{"compound": "anatase titanium dioxide", "space_group": "I4_1/amd, tetragonal", "system": "-2% biaxial strain parallel to (100)", "measured": "unstrained TiO2 (I41/amd): volume = 11.36 Å³/atom (diffraction)", "method": "PET-MAD-S 1.6 (machine-learned potential)", "atomic volume [A^3/atom]": 11}
{"compound": "monoclinic Cu2STe2", "space_group": "C2/m, monoclinic", "method": "HSE06 hybrid DFT", "atomic volume [A^3/atom]": 23}
{"compound": "tetragonal ordered Hf0.5Zr0.5TaGe", "space_group": "I4mm, tetragonal", "method": "mBEEF", "atomic volume [A^3/atom]": 18}
{"compound": "orthorhombic As2BaCdSr", "space_group": "Cmc2_1, orthorhombic", "system": "-3% biaxial strain parallel to (001)", "method": "HSE06 hybrid DFT", "atomic volume [A^3/atom]": 30}
{"compound": "tetragonal CuPdSc2", "space_group": "P4/mmm, tetragonal", "method": "DFT (PBEsol)", "atomic volume [A^3/atom]": 17}
{"compound": "tetragonal CaCuN", "space_group": "P4_2/mmc, tetragonal", "method": "r2SCAN meta-GGA", "atomic volume [A^3/atom]": 15}
{"compound": "monoclinic Bi2In2Sn", "space_group": "C2/m, monoclinic", "system": "+1% biaxial strain parallel to (100)", "method": "HSE06 hybrid DFT", "atomic volume [A^3/atom]": 30}
{"compound": "rhombohedral Mo2Ta2W3", "space_group": "R-3m, rhombohedral", "method": "BEEF-vdW", "atomic volume [A^3/atom]": 17}
{"compound": "tetragonal BiCsF4Fr2H2", "space_group": "I4/mmm, tetragonal", "method": "r2SCANh", "atomic volume [A^3/atom]": 26}
{"compound": "tetragonal ordered GaAs0.5P0.5", "space_group": "P-4m2, tetragonal", "system": "superlattice, 4/4 stacking", "method": "DFT (PBEsol)", "atomic volume [A^3/atom]": 21}
{"compound": "tetragonal Al3CuRu2", "space_group": "P4/mmm, tetragonal", "method": "DFT-LDA", "atomic volume [A^3/atom]": 13}
{"compound": "monoclinic MgP4 (magnesium tetraphosphide)", "space_group": "P2_1/c, monoclinic", "measured": "volume = 19.46 Å³/atom (diffraction)", "method": "r2SCAN meta-GGA", "atomic volume [A^3/atom]": 20}